First-principles data

According to optB88-vdW, bcc V has an average DOS within approximately ±0.4 eV of the Fermi level of 1.581 states/eV per atom.
According to DFT-PBE, Li in Im-3m (at 3 GPa) has an average DOS within approximately ±0.2 eV of the Fermi level of 0.462 states/eV per atom, an average Fermi velocity of 8.254 10⁵ m/s, a GH of 4.52 GPa, a polycrystalline Young's modulus (Hill) of 12.74 GPa, a single-crystal elastic constant C11 of 24.07 GPa and a single-crystal elastic constant C12 of 22.96 GPa. Experimentally, Li (bcc, Im-3m) at ambient pressure has a Young's modulus of 11.7 GPa, a C11 of 13.5 GPa (298 K) and a C12 of 11.44 GPa (single crystal, 298 K). Experimentally, Li (β (bcc, A2), Im-3m) at ambient pressure has a shear modulus of 4.2 GPa.
According to DFT-PBEsol, ScInN2 in No. 160 (+1.5% [11-20] uniaxial strain) has a polycrystalline longitudinal sound velocity of 6.168 km s⁻¹, an aggregate shear-wave velocity VS of 2.955 km s⁻¹ and a Debye temperature from elastic constants of 402.8 K.
At the DFT (LDA) level, half-Heusler YNiSb shows an average volume per atom of 20 Å3/atom. Experimentally, it has a volume of 20.96 Å³/atom (diffraction).
At the PET-MAD-S 1.6 (machine-learned potential) level, AlB2-type VB2 shows a bulk modulus K of 242 GPa. As measured, VB2 (P6/mmm) has a bulk modulus of 262 GPa (high-pressure X-ray diffraction).
At the DFT-PBEsol level, LaCdGe in P63mc shows an average DOS within approximately ±0.2 eV of the Fermi level of 0.815 states/eV per atom, a GH of 39.92 GPa, a polycrystalline Young's modulus (Hill) of 100.1 GPa, a single-crystal elastic constant C11 of 148.0 GPa, a single-crystal elastic constant C12 of 47.01 GPa and a single-crystal elastic constant C13 of 50.37 GPa.
According to DFT-PBEsol, ScAlN2 in No. 166 (remark: without LO-TO splitting) has a highest optical phonon frequency at Γ of 681 1/cm.
According to DFT-PBEsol, beta-Mg3As2 has a heat of formation of -0.6 eV per atom. As measured, Mg3As2 (phase not stated) has a formation enthalpy of -371.5 kJ/mol (298 K).
According to optB88-vdW, AlNbC in No. 160 has an average DOS within approximately ±0.2 eV of the Fermi level of 0.203 states/eV per atom and an average Fermi velocity of 5.526 10⁵ m/s.
According to DFT-PBEsol, monoclinic NaN3 has an average volume per atom of 15 Å3/atom.
At the DFT-PBEsol level, ZrAgCuAl in P4mm shows an average volume per atom of 16 Å3/atom.
According to PBEsol+D3(BJ), rock-salt NaBr in No. 225 (pressure: 2 GPa) (remark: without LO-TO splitting) has a highest optical phonon frequency at Γ of 183 1/cm. In experiments on NaBr (Fm-3m), the highest zone-centre phonon is 135 cm⁻¹ (film, far-infrared transmission).
At the PBEsol+D3(BJ) level, zinc-blende AlP in No. 216 shows an average volume per atom of 20 Å3/atom.
At the DFT-PBEsol level, CaO shows a bulk modulus K of 116 GPa. In experiments on it, the bulk modulus is 114 GPa.
According to GW (G0W0@PBE), AlN (-0.5% (0001) biaxial strain) has a theoretical band gap of 5.9 eV. In experiments on unstrained AlN (wurtzite, P63mc), the band gap is 6.2 eV (300 K, direct).
At the DFT (r2SCAN) level, delafossite LaCuO2 in R-3m shows a theoretical band gap of 2.7 eV.